| formula | space group | case | theory | remark | result | experimental value |
|---|---|---|---|---|---|---|
| trigonal InGa2Al9N12 | P31m, no. 157 | - | DFT (PBEsol) | - | enthalpy of formation -1.22 eV atom⁻¹ | - |
| rhombohedral C | R-3m, no. 166 | atomically thin sheet, 3L | DFT-LDA | - | E_vac − E_F 4.73 eV | C (P63/mmc): work function 4.8 eV (film, 7 layers, Kelvin probe force microscopy in ultra-high vacuum) |
| monoclinic HfPtS4 | C2/m, no. 12 | - | PBE+D3(BJ) | - | G_Hill 20.43 GPa; Young's modulus E in the Hill approximation 52.02 GPa; ν_H 0.273 | - |
| beta-Ga2O3 | - | - | HSE06@PBE | - | calculated E_gap 3.99 eV | band gap 4.6 eV (β) |
| trigonal MgCdSSe(11-20) surface | P3m1, no. 156 | 4.2 Å thick film | DFT (PBE) | doubtful: it includes the strain energy of another functional's geometry | γ_surf 0.32 J m-2 | - |
| trigonal TiMoC(11-20) surface | P3m1, no. 156 | 7.5 Å thick film | DFT (PBEsol) | - | E_vac − E_F 3.60 eV | - |
| orthorhombic Ti2SiGeO8 | Immm, no. 71 | - | SevenNet-l3i5 (machine-learned potential) | - | G_Hill 119.2 GPa; Young's modulus E in the Hill approximation 303.2 GPa; highest Gamma-point phonon wavenumber of the calculated cell 782.1 cm^-1; TiGeO4–TiSiO4 mixing energy (Cmmm endmembers as reference) 0.426 meV/atom; ν_H 0.271; longitudinal sound velocity v_l (polycrystalline) 9.098 km/s | - |
| rhombohedral YScIn2N4 | R-3m, no. 166 | magnesium substitutional on scandium, 1 of 4 replaced | DFT (r2SCAN) | - | lattice parameter along the a axis 3.337 Å; c lattice constant 31.76 Å; ⟨d_NN⟩ (dopant site, 6-fold coordination) 2.311 Å; change in cell volume per atom -0.194 % | - |
| rhombohedral ScGaAl2O6 | R3, no. 146 | neutral vacant oxygen site (site 1 of 2), 40 atoms/cell | hybrid DFT (HSE06) | doubtful | calculated widest DOS gap near the Fermi level E_F 3.272 eV | - |
| trigonal In2Ga3AlN6 | P3m1, no. 156 | carbon substitutional on nitrogen (site 2 of 6), 1 of 18 replaced | DFT (r2SCAN) | - | lattice parameter along the a axis 3.285 Å; c lattice constant 16.25 Å; ⟨d_NN⟩ (dopant site, 4-fold coordination) 1.984 Å; change in cell volume per atom 0.708 % | - |
| rhombohedral Cs4CdAsP(11-20) surface | R3m, no. 160 | 15.5 Å thick film | DFT (r2SCAN) | - | ionisation energy 2.38 eV | - |
| orthorhombic BaSrZrO4 | Cmcm, no. 63 | - | DFT (PBEsol) | doubtful: the cell and its end members may not have kept one structure | Sr2ZrO4–Ba2ZrO4 mixing energy (I4/mmm endmembers as reference) 9.143 meV/atom | - |
| 2H-AgCoO2(11-20) surface | P63/mmc, no. 194 | 4.3 Å thick film | DFT (r2SCAN) | doubtful: it includes the strain energy of another functional's geometry | γ_surf 1.76 J m-2 | - |
| Bi2Sb4Te9 | - | neutral vacant antimony site (site 1 of 4) in a sheet, 30 atoms/cell | PBE+D3(BJ) | doubtful: the moment doesn't fit the electron count, so bands are partly filled on this k-mesh | net spin magnetic moment per cell 0.512 Bohr magnetons; highest spin moment of any atom 0.144 Bohr magnetons | - |
| monoclinic RuNiGe2(1 0 0) surface | P21, no. 4 | 14.3 Å thick film | DFT-LDA | - | E_vac − E_F 4.61 eV | - |
| hexagonal CsTiBr3 | P63/mmc, no. 194 | - | DFT (PBEsol) | - | cell volume per atom 29.9 Å³/atom | volume 32.27 Å³/atom (diffraction) |